Calculated properties

α-beryllia, (0001) plane strained biaxially by -0.5% by MACE-MPA-0 (machine-learned potential) -> strain energy 0.520 meV per atom, mean biaxial stress (tension positive) -2.404 GPa
PbAl₂S₄ (lead aluminum sulfide) in Cccm by DFT (LDA) (remark: doubtful) -> harmonic average of the effective mass of holes over crystal directions 0.728 mₑ
cubic CsO4Cl in F-43m, -1% uniaxial strain along [110] by HSE06@PBE -> computed lowest direct bandgap 7.213 eV
alpha-Al2S3 in P61 by DFT-PBE (remark: without LO-TO splitting) -> highest optical phonon frequency at Γ 483 cm-1
MoSSe in P-6m2, (0001) plane strained biaxially by -1.5% by PBE+D3(BJ) -> lattice constant a 3.161 Å, lattice constant c 12.46 Å, ρ_calc 6.378 g cm⁻³, nearest-neighbor distance averaged over all atoms 2.454 Å, shortest S–X distance (X in the first shell) 2.402 Å, largest S–ligand distance in the first coordination shell 2.402 Å
3R-WS2 in R3m, +0.8% uniaxial strain along [11-20] by GFN1-xTB (tight binding) -> volume per atom 17.0 Å³ per atom; vs expt.: unstrained WS2 (R3m): volume 17.74 Å³/atom (diffraction)
α-lithium metaaluminate by SCAN -> volume per atom 7.9 Å³ per atom; vs expt.: LiAlO2 (P41212): volume 10.43 Å³/atom (345 K, diffraction)
MoVS₄ (molybdenum vanadium sulfide) in P-6m2 by optB88-vdW -> density of states within about 0.2 eV of the Fermi energy 0.330 states/eV per atom, spin polarisation of the electronic states near the Fermi level -37.33 %, largest atomic spin magnetic moment 0.687 μ_B
AuSbO₂ in P3m1 by DFT-PBEsol -> computed band gap E_g 1.34 eV
SnZrS₃Se in P3m1, (0001) plane strained biaxially by +0.75% by r2SCAN+D3(BJ) -> volume per atom 23.9 Å³ per atom
CsGeI₂Br in Pmmm, ε_[100] = -2%, uniaxial by PET-MAD-S 1.6 (machine-learned potential) -> volume per atom 38.8 Å³ per atom
LiCrPO4 in I-4 by DFT-PBE -> computed band gap E_g 1.02 eV
B2 MnNi in Pm-3m, -1.2% biaxial strain in the (110) plane by DFT-PBE (remark: not the ground state) -> density of states within about 0.4 eV of the Fermi energy 0.872 states/eV per atom, largest atomic spin magnetic moment 3.272 μ_B, strain energy 3.195 meV per atom, mean biaxial stress (tension positive) -3.478 GPa
In2GaAlP4 in P-4m2 by GLLB-SC -> harmonic average of the effective mass of holes over crystal directions 0.259 mₑ
CoPdSbAs in Pmm2 by LAK -> density of states within about 0.2 eV of the Fermi energy 0.533 states/eV per atom
SC16 gallium(III) arsenide, at 1.5 GPa by DFT-r2SCAN -> volume per atom 20.6 Å³ per atom; vs expt.: GaAs (F-43m) at ambient pressure: volume 22.59 Å³/atom (diffraction)
ZrCo₆Ge₆ (zirconium cobalt germanide) in P6/mmm, (0001) plane strained biaxially by +1% by DFT-PBE -> lattice constant a 5.118 Å, lattice constant c 7.728 Å, ρ_calc 8.342 g cm⁻³, nearest-neighbor distance averaged over all atoms 2.453 Å, shortest Co–X distance (X in the first shell) 2.431 Å, largest Co–ligand distance in the first coordination shell 2.652 Å; vs expt.: unstrained ZrCo6Ge6 (P6/mmm): a = 5.061, c = 7.808 Å (single crystal, X-ray diffraction), density 8.45 g/cm³
HfTa₂WC₄ (hafnium tantalum tungsten carbide) in R3m by PET-MAD-S 1.6 (machine-learned potential) -> formation energy -0.62 eV/atom
anhydrite (calcium sulphate) in Cmcm by PET-OMat-S (machine-learned potential) -> volume per atom 13.2 Å³ per atom; vs expt.: volume 12.72 Å³/atom (diffraction)
LaYS3 in P3m1, -0.5% uniaxial strain along [11-20] by MACE-MPA-0+D3(BJ) (machine-learned potential) -> volume per atom 24.5 Å³ per atom
Ge₅STe₄ in Cm, (001) plane strained biaxially by +1.2% by DFT (LDA) -> harmonic average of the effective mass of holes over crystal directions 0.308 mₑ
In₄P₃As in I-42m by GFN1-xTB (tight binding) -> volume per atom 26.9 Å³ per atom
SnHfP₂Cl₂ in Pm by PBE+D3(BJ) -> average distance from the Cl site to the atoms in its nearest-neighbour shell 2.469 Å
Sc₂GaN₃ (scandium gallium nitride) in P-3m1, (0001) plane strained biaxially by -1.2% by PBEsol0 -> computed band gap E_g 2.54 eV